First-principles data

Ba4Sn2SiGe9 in Cm, no. 8 by HSE12s (remark: doubtful: it includes the strain energy of another functional's geometry) → ΔE_mix vs. Cm Ba4Sn3Ge9 and Cm Ba4Si3Ge9 3.451 meV per atom
HgTe in C2, no. 5 by PET-OMAD-S+D3(BJ) (machine-learned potential) → volume per atom 27.7 Å³ per atom; vs experiment: HgTe (F-43m): volume 33.85 Å³/atom (diffraction)
RbAg2FeV2O8 in P-3, no. 147, neutral native Fe interstitial, 42-atom host supercell, chemical potentials taken from the elemental phases by r²SCAN (remark: not the ground state; doubtful) → energy of formation 1.54 eV
Mg2SnSiAs4(100) in I-4, no. 82, 9.0 Å slab by HSE → E_vac − E_CBM 3.63 eV
Ba3Ti2MoO9 in P-3m1, no. 164, neutral Ba monovacancy (site 1 of 2), calculated in a cell of 30 atoms by r²SCAN → density of electronic states g(E) within roughly 0.4 eV on either side of the Fermi level 0.244 states/eV per atom
CuIn in I4/m, no. 87 by DFT-LDA → density of electronic states g(E) within roughly 0.4 eV on either side of the Fermi level 0.365 states/eV per atom
MgCd3HgSeTe4 in P1, no. 1 by r²SCANh → computed bandgap energy 1.58 eV
ZrFeP in Pnma, no. 62 by GGA-PBEsol → bulk modulus B0 219 GPa
Sb6S4Te5 in C2/m, no. 12, 2D sheet, 2 ML by rev-vdW-DF2 → E_vac − E_CBM 4.89 eV
B3Si in Imma, Fe substituting for Si (site 1 of 2), 1 in 8 by SOGGA11 (remark: doubtful: it includes the strain energy of another functional's geometry) → energy of substitution 2.22 eV
Hf3ZnO in Cmcm, (110) surface, 9.6 Å film by r²SCAN+D3(BJ)-ATM → vacuum work function 3.71 eV
LaIrPtSi2(100) in P4/nmm, no. 129, 6.3 Å slab by r²SCAN → computed bandgap energy 0.00 eV
MnRuCoGa(110) in F-43m, no. 216, 6.1 Å slab by r²SCAN → nearest-neighbor distance averaged over all atoms 2.474 Å, z_max − z_min of the slab's atomic positions 4.380 Å, shortest interatomic contact 2.416 Å
InVO4, (001) surface slab, ≈7 Å thick, O → S substitution at the outermost O sites by DFT-LDA → vacuum work function 5.37 eV
MgPb4S2Se3(11-20) in R3m, no. 160, 4.2 Å slab by GGA-PBEsol (remark: doubtful: the cells may differ in a second way, such as a distortion that only some of them made, so their differences needn't come from the stated change) → E_vac − E_CBM 3.05 eV
Be2Hf(11-20) in P6/mmm, no. 191, 3.8 Å slab by MS0 → vacuum work function 4.12 eV